optB88-vdW run on PdBiTe (P213) finished: heat of formation = -0.27 eV per atom
CAM-B3LYP run on MgZnIn2As2Se2 (No. 6) (remark: doubtful: it includes the strain energy of another functional's geometry) finished: alloy formation enthalpy from the R3m parent compounds ZnInAsSe and MgInAsSe = 2.361 meV/atom
DFT-PBEsol run on Hf2CoNi6 (No. 12), (001) slab, d_slab = 17.8 Å finished: DOS within ~0.2 eV of EF = 1.080 states/eV per atom, spin polarization near the Fermi level = -18.01 %, largest atomic spin magnetic moment = 0.694 Bohr magnetons
HISS run on TaZn3 (P4/mmm), Al substituting for Zn (next to 4 Ta and 8 Zn), 1 in 24 finished: DOS within ~0.4 eV of EF = 0.206 states/eV per atom
hybrid DFT (HSE06) run on BaCdSeSO8 (P1) (remark: doubtful: it includes the strain energy of another functional's geometry) finished: alloy formation enthalpy from the R-3 parent compounds BaCdS2O8 and BaCdSe2O8 = 3.084 meV/atom
AM05 run on Y4Ni3Ga (No. 25) (remark: doubtful: it includes the strain energy of another functional's geometry) finished: heat of formation = -0.45 eV per atom
SCAN run on Ta2Nb2Mn (No. 139), neutral vacancy on the Nb sublattice (V_Nb), relative to the pure elements, supercell of 25 atoms (remark: doubtful: it includes the strain energy of another functional's geometry) finished: E_form = 2.94 eV
MS1 run on Pt9ZnIn2 (No. 123), Cd at the In position (Cd_In), 1-in-4 replacement finished: DOS within ~0.4 eV of EF = 0.708 states/eV per atom
DFT-PBEsol run on Sc2Co2Si (No. 15) finished: lowest q = 0 optical phonon frequency ν_opt (minus sign if imaginary) = 125.7 1/cm
hybrid DFT (HSE06) run on LaPd4Ge2 (No. 136), (001) slab, d_slab = 3.9 Å finished: calculated VBM–CBM gap = 0.00 eV
r2SCAN+SOC run on CaIrPtSi2 (P4/nmm) finished: DOS within ~0.2 eV of EF = 0.362 states/eV per atom
DFT (r2SCAN) run on Mg4Bi3 (I-43d) finished: heat of formation = -0.21 eV per atom
hybrid DFT (HSE06) run on NiC4N2H8O4 (C2/m), Cl substituting for O, 1 in 8 (remark: doubtful: it includes the strain energy of another functional's geometry) finished: substitutional energy = 3.22 eV
BEEF-vdW run on Ti4NbC4 (No. 87) finished: DOS within ~0.4 eV of EF = 0.391 states/eV per atom
DFT-PBEsol run on Ir8Rh (No. 139), (100) slab, d_slab = 16.2 Å finished: DOS within ~0.2 eV of EF = 1.179 states/eV per atom
r2SCAN+D3(BJ)-ATM run on BaHf2O5 (No. 12), P at the O position (P_O) (site 5 of 8), 1-in-30 replacement (remark: doubtful: it includes the strain energy of another functional's geometry) finished: substitutional energy = 6.72 eV
DFT (r2SCAN) run on CaInB2O6 (No. 148), Si at the B position (Si_B), 1-in-8 replacement finished: substitutional energy = -1.79 eV
DFT-PBEsol run on Ga6P3As2Sb (No. 25), neutral Sb-on-P antisite (Sb_P) (site 2 of 3), calculated in a cell of 24 atoms finished: calculated largest gap near EF = 0.638 eV, calculated HOMO-LUMO energy gap ΔEHL = 0.638 eV
DFT-PBEsol run on VMo (No. 221), (110) slab, d_slab = 12.9 Å finished: calculated VBM–CBM gap = 0.00 eV
DFT (LDA) run on molybdenum(IV) oxide (No. 225) (remark: doubtful: it includes the strain energy of another functional's geometry) finished: heat of formation = -1.96 eV per atom [measured: MoO2 (P21/c): formation enthalpy -588.9 kJ/mol, or -2.035 eV/atom (298 K)]
WC run on Ti2Cu3Al (No. 194), Ga at the Al position (Ga_Al), 1-in-6 replacement finished: DOS within ~0.4 eV of EF = 0.852 states/eV per atom, spin polarization near the Fermi level = 22.71 %, total spin magnetic moment of the cell = 16.56 Bohr magnetons, largest atomic spin magnetic moment = 1.162 Bohr magnetons
DFT-PBEsol run on Rb2PdH4 (I4/mmm), (100) surface, 9.0 Å film finished: electron affinity = 2.09 eV
DFT-PBEsol run on DyRh2Si2 (No. 139), (100) slab, d_slab = 4.0 Å finished: magnetic moment = 0.93 Bohr magnetons per atom
DFT-PBEsol run on lanthanum(III) tungstate (No. 15), Bi at the W position (Bi_W) (4-fold site), 1-in-6 replacement finished: total spin magnetic moment of the cell = 1 Bohr magnetons, largest atomic spin magnetic moment = 0.188 Bohr magnetons
hybrid DFT (HSE06) run on Sr2NiCu3Si2 (No. 156), neutral Si-on-Cu antisite (Si_Cu) (site 2 of 3), calculated in a cell of 32 atoms finished: DOS within ~0.4 eV of EF = 0.289 states/eV per atom
r2SCAN-L run on Ca4N2BrI (No. 166) finished: effective mass of electrons = 0.63 mₑ
hybrid DFT (HSE06) run on La2Pd4Ga3Si (No. 21), neutral vacancy on the Pd sublattice (V_Pd) (site 3 of 3), calculated in a cell of 30 atoms finished: DOS within ~0.4 eV of EF = 0.500 states/eV per atom
SG4 run on ruthenium diselenide (No. 12) (remark: doubtful: it includes the strain energy of another functional's geometry) finished: heat of formation = -0.35 eV per atom [measured: RuSe2 (Pa-3): formation enthalpy -162.1 kJ/mol, or -0.5599 eV/atom (298.15 K, static decomposition pressures)]
hybrid DFT (HSE06) run on Cu3AgP4Se4 (No. 6) (remark: doubtful: it includes the strain energy of another functional's geometry) finished: heat of formation = -0.17 eV per atom
HSE06+D3(BJ) run on HfZrTi2Sn2S12 (P1) (remark: doubtful: it includes the strain energy of another functional's geometry) finished: alloy formation enthalpy from the Cm parent compounds HfTiSnS6 and ZrTiSnS6 = 0.100 meV/atom
DFT (LDA) run on Sc2ZrGa2 (No. 127), Sn at the Ga position (Sn_Ga), 1-in-12 replacement (remark: doubtful: it includes the strain energy of another functional's geometry) finished: substitutional energy = -0.01 eV
DFT (r2SCAN) run on Mg2Cd3STe4 (No. 44) finished: calculated minimum direct band gap = 1.453 eV